Benchmark for Sn2Nb2O7 pyrochlore

Band gap
- calculated, HSE06: 1.57 eV
- calculated, r2SCAN: 1.03 eV
- calculated, r²SCAN+rVV10: 1.00 eV
- lab: 2.22 eV (pyrochlore, cubic, powder, UV-vis diffuse reflectance)